Benchmark for Ti3NiAl2N (Fd-3m)

Volume: lab: 13.12 Å³/atom (diffraction) | calculated: r2SCAN 12.95 Å³/atom